Calculated properties

* Y3PdAg2 (P4/mmm), at 1.5 GPa: DFT (PBEsol) calculated bandgap 0.0 eV
* SrGeBr6 (Fm-3m): hybrid DFT (HSE06) calculated bandgap 1.3 eV
* pyroxene-type BiGaO3, +1.5% (010) biaxial strain, out-of-plane dimension fixed: hybrid DFT (HSE06) calculated bandgap 3.1 eV
* Zn3Al (R-3m), in the Au3Al lattice: HSE12s calculated bandgap 0.0 eV
* CaSnO3 (Imma): evGW0@r2SCAN calculated bandgap 4.6 eV; vs experiment: CaSnO3 (orthorhombic perovskite): band gap 4.4 eV
* Ba2InPO6 (Fm-3m): DFT (r2SCAN) calculated bandgap 1.2 eV
* AgCdCl3 (C2/m): DFT (LDA) calculated bandgap 1.6 eV
* HfGeO4 (Pmn21), on the lattice of HfZrO4: DSH calculated bandgap 3.3 eV
* RbSnInBr4Cl2 (C2), -1.6% biaxial strain in the (001) plane: TASK calculated bandgap 3.2 eV
* InCl (Cmcm), +1.5% biaxial strain in the (001) plane: DFT (LDA) calculated bandgap 0.5 eV
* Hf2Nb2CN (Cmmm): DFT (r2SCAN) calculated bandgap 0.0 eV
* Cu2CdGeS4 (I-42m): rSCAN calculated bandgap 0.8 eV; vs experiment: Cu2CdGeS4 (orthorhombic wurtzite-like, Pmn21): band gap 2.05 eV (quoted from earlier experiment)
* Hg5ZnSe2Te4 (P3m1): hybrid DFT (HSE06) calculated bandgap 0.0 eV
* CuPt3 (Pmmm): r2SCAN+rVV10 calculated bandgap 0.0 eV
* In2BiSbSe4Te2 (Cm): DFT (LDA) (remark: doubtful: the gap is so narrow that the bands may be crossed or inverted) calculated bandgap 0.1 eV
* BaMgZn (P4/nmm): HSEsol calculated bandgap 0.0 eV
* Ir6Zn3ZrAl2 (Immm), +0.75% biaxial strain in the (100) plane: HISS calculated bandgap 0.0 eV
* Cd2In2O5 (R3m): DSH calculated bandgap 2.3 eV
* Zn2GeTe4 (I-42m): hybrid DFT (HSE06) calculated bandgap 1.3 eV
* InN, +1.8% shear deformation between [1-100] and [11-20]: DFT (r2SCAN) (remark: doubtful: the gap is so narrow that the bands may be crossed or inverted) calculated bandgap 0.0 eV; vs experiment: unstrained InN (wurtzite, P63mc): band gap 0.69 eV (298 K)
* In3GaSe4 (Cmcm), on the lattice of In3GaTe4: HISS calculated bandgap 1.6 eV
* KHTe (P1): GAM (remark: doubtful) calculated bandgap 0.3 eV
* LaTiNO2 (I2_12_12_1): hybrid DFT (HSE06) calculated bandgap 2.3 eV
* VPt2Se4Te2 (C2/m): PBEsol+DMFT calculated bandgap 0.0 eV
* Ag4PbSiS6 (Cm): DFT (LDA) calculated bandgap 0.0 eV
* PdPtTe2 (Pmmm): HSEsol calculated bandgap 0.0 eV
* ZnTiF6 (C2/m): hybrid DFT (HSE06) calculated bandgap 6.7 eV
* Ga2SnSi3O11 (P1): r2SCAN+rVV10 calculated bandgap 3.1 eV
* NiIn2 (Fm-3m): HISS calculated bandgap 0.0 eV
* Si2SnGe (Cc), +2% uniaxial strain along [001], other dimensions held: hybrid DFT (HSE06) calculated bandgap 1.0 eV
* KCl: GW (G₀W₀@PBE) calculated bandgap 8.2 eV; vs experiment: band gap 8.5 eV
* CsLi2CeCl6 (R-3): DFT (r2SCAN) calculated bandgap 1.2 eV